DFT results

CaNi$_2$Al [P4/mmm, #123] by SevenNet-l3i5 (machine-learned potential) -> bulk modulus B$_0$ 88 GPa
CsIrF$_6$ [R$\bar{3}$m, #166], uniaxial strain ∥ [0001]: +1.5%, transverse dimensions constant by DFT (r2SCAN) -> DOS spin polarization near E$_F$ -100 %, maximum local spin moment 1.297 Bohr magnetons, E$_{strain}$ -0.079 meV atom⁻¹, uniaxial stress (tension positive) 0.482 GPa
C$_4$H$_5$N$_2$O$_3$P [P2$_1$/c, #14], under 2 GPa pressure by rVV10 -> average electron effective mass 2.39 m_e
C8H14O6S2 [P-1] by rVV10 -> V/N 9.0 Å3/atom; vs experiment: volume = 9.25 Å³/atom (120 K, diffraction)
Sr2CuPd3P4 [P-4m2], +1.5% biaxial strain in the (001) plane by PET-OMat-S (machine-learned potential) -> V/N 18.4 Å3/atom
NaNbO3 [P4mm] by DFT (r2SCAN) (remark: doubtful) -> average electron effective mass 0.45 m_e
GeZrF$_6$ [Cmme, #67] by DFT (r2SCAN) -> median ħω of optical transitions 9.534 eV
BaLa2Fe [R-3m] by DFT (PBEsol) (remark: without LO-TO splitting) -> maximum zone-center phonon frequency (no LO-TO splitting) 124 cm⁻¹
Mn$_4$Co$_2$GaSi [P$\bar{4}$m2, #115] by PBEsol+DMFT -> largest paramagnetic-state d-shell local moment at long times 2.718 Bohr magnetons, maximum instantaneous local moment of a d shell 3.068 Bohr magnetons
VAu$_3$ [Pm$\bar{3}$m, #221] by DFT (LDA) -> bulk modulus B$_0$ 179 GPa
Ru$_3$CoNiAl$_5$ [P4mm, #99], under 12 GPa pressure by hybrid DFT (HSE06) -> computed VBM–CBM gap 0.00 eV
CoPd2 [Immm], +2.25% biaxial strain in the (001) plane by WC -> average DOS within approximately ±0.2 eV of the Fermi level 0.960 states/eV per atom, mean Fermi velocity ⟨v$_F$⟩ 3.270 10⁵ m/s, DOS spin polarization near E$_F$ -71.24 %, maximum local spin moment 2.075 Bohr magnetons
Ca$_3$CoC$_4$ [C2/m, #12] by r2SCAN+rVV10 -> V/N 15.1 Å3/atom
CeIrAl4Ga2 [P4/mmm], +2.25% shear strain between [110] and [001] by vdW-DF2 -> average DOS within approximately ±0.2 eV of the Fermi level 1.223 states/eV per atom, E$_{strain}$ 1.484 meV atom⁻¹, tangential stress 1.063 GPa
YbHOSe [P2$_1$/m, #11] by DFT (r2SCAN) -> θ$_D$ from the mean sound velocity 284.1 K
W8Re [I4/mmm] by DFT (PBEsol) -> bulk modulus B$_0$ 331 GPa
Fe3As2O8 [P-1], -1% biaxial strain in the (001) plane by DFT (r2SCAN) -> V/N 12.4 Å3/atom
Ba$_2$CuP$_2$ [Cmc2$_1$, #36], +3% [100]/[001] shear strain by optPBE-vdW -> average DOS within approximately ±0.2 eV of the Fermi level 0.620 states/eV per atom
Cs$_3$CrO$_8$ [I$\bar{4}$2m, #121] by AM05 -> enthalpy of formation -1.13 eV atom⁻¹
Ga4GeSb2Te [Fmm2], I-42m order by SevenNet-0+D3(BJ) (machine-learned potential) -> V/N 27.8 Å3/atom
Sr$_2$WInO$_6$ [Fm$\bar{3}$m, #225] by DFT (LDA) (remark: doubtful: the average over energy may be far from the value at the Fermi level itself, and can even change the other way) -> average DOS within approximately ±0.2 eV of the Fermi level 0.734 states/eV per atom
MnRhAs [P$\bar{6}$2m, #189], 120° spin structure by DFT (PBEsol) -> average DOS within approximately ±0.2 eV of the Fermi level 0.923 states/eV per atom, maximum local spin moment 3.291 Bohr magnetons, energy relative to the solution from a ferromagnetic initial guess 200.7 meV per Mn atom; vs experiment: MnRhAs (P-62m): ordered moment = 3.55 μB (for Mn, roughly, at 6 K, by neutron diffraction)
RbTlIn$_2$Cl$_4$ [P2/m, #10] by hybrid DFT (HSE06) (remark: doubtful: it includes the strain energy of another functional's geometry) -> enthalpy of formation -1.17 eV atom⁻¹
Mo$_2$WPd$_3$AlGe$_2$ [Pm, #6] by r2SCAN+rVV10 -> average DOS within approximately ±0.2 eV of the Fermi level 0.713 states/eV per atom